Computed values

formula, symmetry, theory, remark, V/N [A^3/atom], experiment
CsCl-type IrAl, -, vdW-DF3-opt2, -, 13.5, -
ZrGeO₄ (zirconium germanate), "I4₁/a, No. 88", r2SCAN meta-GGA, -, 10.5, volume = 10.41 Å³/atom (diffraction)
CrAs, Pnma, B3LYP, -, 17.7, volume = 15.57 Å³/atom (diffraction)
LuNiSi3, Cmmm, BLYP, -, 16.7, -
Ta₅Ge₃, "I4/mcm, No. 140", r2SCAN+D3, -, 16.3, -
Tl2Hg3S4, C2/c, r2SCAN+rVV10, -, 25.4, "volume = 25.07 Å³/atom (293 K, diffraction)"
Ba₂YCu₄O₈ (Y-124), "Cmmm, No. 65", HSEsol, -, 13.2, "volume = 13.42 Å³/atom (11 K, diffraction)"
CeRhIn₅, "P4/mmm, No. 123", r2SCAN0, -, 23.4, -
MnSO₄ (manganese(II) sulfate), "Cmcm, No. 63", revPBE, -, 13.2, volume = 12.09 Å³/atom (diffraction)
GdRh, Pm-3m, AM05, -, 19.8, volume = 20.27 Å³/atom (diffraction)
La₅Ge₃, "P6₃/mcm, No. 193", MS2, -, 29.7, -
bcc vanadium, -, optB88-vdW, -, 13.3, volume = 13.78 Å³/atom (diffraction)
ZnWO4, P2/c, r2SCAN+rVV10, -, 10.8, "volume = 11.07 Å³/atom (293 K, diffraction)"
Rb₂CO₃ (rubidium carbonate), "P2₁/c, No. 14", DFT (PBEsol), -, 18.0, volume = 17.97 Å³/atom (diffraction)
BaTi₄O₉ (barium tetratitanate), "Pmmn, No. 59", revPBE, -, 13.0, -
Ti₂Ga, "P6₃/mmc, No. 194", PBE+D3, -, 15.5, volume = 16.15 Å³/atom (diffraction)
hcp Tc, P63/mmc, vdW-DF-cx, -, 14.1, volume = 14.30 Å³/atom (diffraction)
cubic barium tin oxide, "Pm-3m, No. 221", r2SCAN meta-GGA, -, 14.1, volume = 13.87 Å³/atom (diffraction)
wurtzite-derived Zn₂PN₃, -, rev-vdW-DF2, -, 10.6, -
α-Ce₃Al, -, revPBE+D3, -, 23.5, volume = 29.27 Å³/atom (diffraction)
Eu₂ZnGe₂OS₆, "P-42₁m, No. 113", PBE+D3, -, 22.0, -
monoclinic CuMnO₂, -, rev-vdW-DF2, -, 11.5, volume = 11.38 Å³/atom (diffraction)
zincblende cadmium selenide, "F-43m, No. 216", r2SCAN meta-GGA, -, 28.8, CdSe (P63mc): volume = 28.05 Å³/atom (diffraction)
NbSe₃ (niobium triselenide), "P2₁/m, No. 11", B3LYP, it relaxed far from the starting structure, 33.0, volume = 21.39 Å³/atom (diffraction)